Computed values

* Ti3HfO8 (P-4m2, #115): PET-MAD-S 1.6 (machine-learned potential) volume per atom 10.2 Å^3/atom
* B20 NiSi (P213, #198): DFT (PBEsol) electronic density of states near the Fermi level (within about 0.2 eV) 0.332 states/eV per atom
* cubic Laves phase Zn2Hf: vdW-DF-cx electronic density of states near the Fermi level (within about 0.4 eV) 0.937 states/eV per atom
* CdPbSe2 (Pmn21, #31): DFT (PBEsol) heat of formation -0.46 eV atom⁻¹
* Li (Cmcm, #63): PET-OMat-S (machine-learned potential) volume per atom 20.1 Å^3/atom [measured: Li (Im-3m): volume 21.05 Å³/atom (20 K, diffraction)]
* Bi3SbS6 (Cm, #8): rev-vdW-DF2 (remark: doubtful: the cell and its end members may not have kept one structure) enthalpy of mixing ΔH_mix from the C2/m end members Sb2S3 and Bi2S3 7.500 meV per atom
* GaScN2 (Pmmn, #59), V_Ga[0] center, 32-atom supercell: DFT (PBE) (remark: doubtful) net spin magnetisation per cell 0.278 μB, largest atomic spin magnetic moment 0.031 μB
* GeSi2C2Sn (I-4m2, #119), Ge_Si[0] center, 30-atom supercell, elemental reference states: r2SCAN+rVV10 (remark: doubtful: it includes the strain energy of another functional's geometry) E_f 0.47 eV
* Ni2Pd3PtSi3 (Amm2, #38): DFT (PBEsol) bulk modulus 212 GPa
* InGaN2 (P3m1), neutral O interstitial, 36-atom cell: HSE06@PBE calculated maximum bandgap in the neighbourhood of the Fermi energy 1.570 eV, calculated energy separation between the highest filled and lowest empty states 1.570 eV [measured: In0.5Ga0.5N (alloy, wurtzite, P63mc): band gap 1.75 eV (film, 295 K, optical absorption)]
* AlGaNP (R3m, #160), V_P[0] center, 28-atom supercell, elemental reference states: DFT-LDA (remark: doubtful: it includes the strain energy of another functional's geometry) E_f 2.17 eV
* Al3Ga2Sb5 (Cm, #8): DFT-LDA (remark: doubtful: it includes the strain energy of another functional's geometry) heat of formation -0.17 eV atom⁻¹